First-principles data

Ba2SnTiO6 (Fm-3m), +2% isotropic strain within the (001) plane by PBE → volume per atom 14.1 A^3/atom
Ir2Co5Ni (C2/m), +1.6% [100] uniaxial strain by MACE-MPA-0 (machine-learned potential) → volume per atom 12.2 A^3/atom
SrMgSe2 (R-3m), -1.5% biaxial strain in the (0001) plane by PET-MAD-S 1.6 (machine-learned potential) → volume per atom 24.8 A^3/atom
hcp metallic silver (P63/mmc), hexagonal close-packed starting structure by revPBE → volume per atom 18.4 A^3/atom; vs observed: volume 17.81 Å³/atom (diffraction)
LiFeSbO4 (Pnma) by PBEsol (remark: not the ground state) → volume per atom 11.8 A^3/atom
AuCuSn2 (P3m1), -3.6% isotropic strain within the (0001) plane by PBEsol → volume per atom 19.5 A^3/atom
LiBi (P4/mmm), at 2 GPa by PBE → volume per atom 23.0 A^3/atom
YScAlN3 (P3m1) by PBE → volume per atom 11.6 A^3/atom